Computed values

rock-salt tin(II) selenide, Ag substitutional on Sn, 1/16 substitution | DFT-PBE | unit cell dimension a: 6.025 Å | average distance from the dopant site to its 6 nearest neighbors: 2.956 Å | per-atom volume change ΔV/V_0: -1.998 %
ordered In0.5Ga0.5Se [No. 164] | PBE+D3(BJ) | unit cell dimension a: 3.893 Å | lattice constant c: 32.82 Å | ρ_calc: 5.279 g cm⁻³ | mean nearest-neighbour distance: 2.572 Å | average interlayer distance d: 8.206 Å
ordered In0.5Ga0.5P [No. 160], Pb substitutional on In (site 1 of 2), 1/8 substitution | DFT-PBEsol | unit cell dimension a: 4.018 Å | lattice constant c: 39.54 Å | average distance from the dopant site to its 4 nearest neighbors: 2.622 Å | per-atom volume change ΔV/V_0: 1.480 %
monoclinic zirconium oxide | DFT-PBE | unit cell dimension a: 5.190 Å | lattice constant b: 5.242 Å | lattice constant c: 5.378 Å | β (conventional cell): 99.68 deg [expt.: a = 5.148, b = 5.203, c = 5.316 Å (on the paper's own axes)]
Ag2CuSn [Pmm2], As substituting for Sn (site 1 of 2), 12.5% As | DFT-PBE | unit cell dimension a: 4.672 Å | lattice constant b: 5.999 Å | lattice constant c: 5.076 Å | average distance from the dopant site to its 12 nearest neighbors: 2.902 Å | per-atom volume change ΔV/V_0: -0.739 %
ordered NiHf0.5Ti0.5O3 [No. 146] | DFT-PBEsol | unit cell dimension a: 5.140 Å | lattice constant c: 13.59 Å
LiGaSSe [P3m1] | DFT-PBE | unit cell dimension a: 3.667 Å | lattice constant c: 6.274 Å
GeSi2N4 [No. 9] | DFT-PBE | unit cell dimension a: 6.577 Å | lattice constant b: 9.393 Å | lattice constant c: 5.721 Å | ρ_calc: 4.239 g cm⁻³ | mean nearest-neighbour distance: 1.762 Å | β (conventional cell): 125.0 deg
Mg2SnSiO6 [R3], Al substituting for Si, 1 in 7 | DFT (r2SCAN) | unit cell dimension a: 5.037 Å | lattice constant c: 13.68 Å | average distance from the dopant site to its 6 nearest neighbors: 1.921 Å | per-atom volume change ΔV/V_0: 0.746 %
PtPdSi [No. 216], Fe substitutional on Pd, 1/8 substitution | DFT-PBE | unit cell dimension a: 5.701 Å | average distance from the dopant site to its 4 nearest neighbors: 2.357 Å | per-atom volume change ΔV/V_0: -1.556 %
TiNbCN [P3m1], Mo substituting for Ti, 1 in 9 | DFT (LDA) | unit cell dimension a: 2.983 Å | lattice constant c: 5.209 Å | average distance from the dopant site to its 6 nearest neighbors: 2.132 Å | per-atom volume change ΔV/V_0: 0.069 %
ordered PtGe0.5Si0.5 [No. 26] | DFT-PBE | unit cell dimension a: 3.700 Å | lattice constant b: 6.081 Å | lattice constant c: 5.742 Å | ρ_calc: 12.62 g cm⁻³ | mean nearest-neighbour distance: 2.450 Å | shortest interatomic distance: 2.405 Å